Task: estimate the DFT (LDA) result for F6 I1 Tl1 (R-3m, #166) (on the lattice of CsIF6).
Answer: calculated Eg^dir 3.558 eV

Q: What does HISS+SOC give for W6IrRh (Pm-3)?
A: The calculated electronic band gap is 0.00 eV.

Q: What does r2SCAN0 give for Si3GeC4 (Amm2) (at 6 GPa)?
A: The average volume per atom is 10.7 Å^3/atom.

Task: estimate the MACE-MPA-0 (machine-learned potential) result for Bi2Te3O10 (C2/c) (-0.75% biaxial strain in the (001) plane) (remark: doubtful: it relaxed to a cell whose proportions differ from the given one's by over 8%).
Answer: E_strain 0.331 meV per atom and average in-plane stress (tensile positive) -0.408 GPa

Task: estimate the DFT (PBEsol) result for CdGeP₂ chalcopyrite.
Answer: Voigt–Reuss–Hill shear modulus 37.30 GPa, Young's modulus (Voigt–Reuss–Hill average) 95.93 GPa, C11 110.8 GPa, C12 56.95 GPa and C13 59.07 GPa

Q: What does DFT (PBEsol) give for As1 Rh4 Zn3 (I4/mmm, #139)?
A: The B0 is 205 GPa.

Q: What does DFT (r2SCAN) give for Ge2 Si1 (C222₁, #20)?
A: The B0 is 71 GPa.

Task: estimate the r2SCAN+D3(BJ) result for CH₇P₇O₄ (Pc, #7).
Answer: conduction-band effective mass 2.53 m_e

Task: estimate the hybrid DFT (HSE06) result for HfGeN2O (I4mm).
Answer: calculated Eg^dir 2.223 eV, Voigt–Reuss–Hill shear modulus 40.25 GPa, Young's modulus (Voigt–Reuss–Hill average) 111.6 GPa, C11 188.2 GPa, C12 175.2 GPa and C13 105.0 GPa

Q: What does DFT (r2SCAN) give for Ag1 As2 La2 O1 (C2/m, #12) (+0.8% uniaxial strain along [001])?
A: The calculated Eg^dir is 0.364 eV.

Task: estimate the DFT (PBEsol) result for NbNi2 (Fd-3m) (+0.8% biaxial strain in the (001) plane).
Answer: D(E) averaged from about 0.2 eV below to about 0.2 eV above EF 1.683 states/eV per atom, E_strain 1.350 meV per atom and average in-plane stress (tensile positive) 2.455 GPa

Task: estimate the PBEsol+SOC result for Ga1 Pt1 U1 (P-62m, #189).
Answer: D(E) averaged from about 0.2 eV below to about 0.2 eV above EF 1.597 states/eV per atom, highest spin magnetic moment among all atomic sites 1.583 Bohr magnetons and largest orbital moment magnitude on any atom 1.943 Bohr magnetons

Task: estimate the TASK result for wurtz-stannite AgCd₂GaS₄ (-4.5% biaxial strain in the (001) plane).
Answer: hole eff. mass (directional harmonic avg.) 0.656 m_e

Task: estimate the MS-B86bl result for Al1 Pt1 Zr1 (P-62m, #189) (remark: doubtful: the average over energy may be far from the value at the Fermi level itself, and can even change the other way).
Answer: D(E) averaged from about 0.2 eV below to about 0.2 eV above EF 0.641 states/eV per atom

Task: estimate the PBEsol+DMFT result for Co1 Ni5 Pt2 (I4/mmm, #139).
Answer: largest persistent d-electron local moment in the paramagnet 1.577 Bohr magnetons and max. d-shell μ_inst 1.856 Bohr magnetons

Q: What does HSE06+D3(BJ) give for C₆H₆F₈O₆ (C2/c, #15) (at 4 GPa)?
A: The calculated electronic band gap is 6.46 eV.

Task: estimate the hybrid DFT (HSE06) result for Mg7Sn (Fm-3m) (+3% biaxial strain in the (001) plane, other dimensions held).
Answer: D(E) averaged from about 0.2 eV below to about 0.2 eV above EF 0.311 states/eV per atom

Task: estimate the hybrid DFT (HSE06) result for C2 N2 Se2 Sn1 (P-1, #2) (remark: doubtful: it includes the strain energy of another functional's geometry).
Answer: ΔEf 0.28 eV atom⁻¹

Q: What does TM give for Ag2 Al1 (C2/c, #15)?
A: The calculated electronic band gap is 0.00 eV.

Task: estimate the OFR2 result for Te1 Y1 (P-6m2, #187).
Answer: D(E) averaged from about 0.2 eV below to about 0.2 eV above EF 1.347 states/eV per atom and average Fermi velocity 2.660 10⁵ m/s

Task: estimate the hybrid DFT (HSE06) result for Ag3 P1 S4 (Pmn2₁, #31) (+4.5% shear strain between [001] and [010]).
Answer: calculated Eg^dir 2.286 eV, E_strain 1.739 meV per atom and shear stress σs 0.562 GPa
In experiments on unstrained Ag3 P1 S4 (Pmn21), the band gap is 2.43 eV (powder, diffuse reflectance).

Task: estimate the DFT (r2SCAN) result for Co2 Ni3 (Immm, #71) (remark: doubtful).
Answer: net magnetization 1.16 Bohr magnetons per atom

Task: estimate the DFT (PBEsol) result for Ga1 Nb1 O4 (P1, #1) (P1 order with 59% unlike pairs) (remark: doubtful: it relaxed to a cell whose proportions differ from the given one's by over 8%).
Answer: average volume per atom 12.7 Å^3/atom
In experiments on Ga1 Nb1 O4 (C2), the volume is 12.59 Å³/atom (diffraction).

Q: What does rev-vdW-DF2 give for Rb2TlScCl6 (P4/mmm)?
A: The average volume per atom is 32.9 Å^3/atom.

Task: estimate the PET-OMAD-S (machine-learned potential) result for Hg2 Pb2 Se1 Te3 (P-4m2, #115) (remark: without LO-TO splitting).
Answer: ω_max(Γ) 144 cm⁻¹

Task: estimate the DFT (r2SCAN) result for Al1 Ga4 In2 P7 (R3m, #160) (at 4.5 GPa).
Answer: average volume per atom 20.7 Å^3/atom

Task: estimate the PBEsol+D3(BJ) result for Li2TeCl6 (P-31m).
Answer: average volume per atom 21.3 Å^3/atom

Q: What does DFT (LDA) give for C₁₆H₁₀ZnN₄O₂ (P-1, #2) (remark: doubtful: it includes the strain energy of another functional's geometry)?
A: The ΔEf is -0.12 eV atom⁻¹.

Q: What does MS1 give for C2H7N3O2 (P-1) (at 3 GPa)?
A: The conduction-band effective mass is 2.99 m_e.

Task: estimate the hybrid DFT (HSE06) result for Ge4 Mn1 Se5 (I4, #79) (remark: not the ground state).
Answer: net magnetization 0.50 Bohr magnetons per atom

Q: What does DFT (PBEsol) give for Ag3 Cd2 O6 P1 (C2/m, #12)?
A: The Voigt–Reuss–Hill shear modulus is 32.44 GPa, the Young's modulus (Voigt–Reuss–Hill average) is 89.72 GPa, the Hill-averaged Poisson ratio is 0.383, the longitudinal wave speed cL in a polycrystal is 4.912 km/s and the transverse wave speed cT in a polycrystalline solid is 2.141 km/s.

Task: estimate the N12 result for Hf3 In3 Ti2 (Immm, #71) (+2.4% shear strain between [001] and [100]).
Answer: D(E) averaged from about 0.2 eV below to about 0.2 eV above EF 0.842 states/eV per atom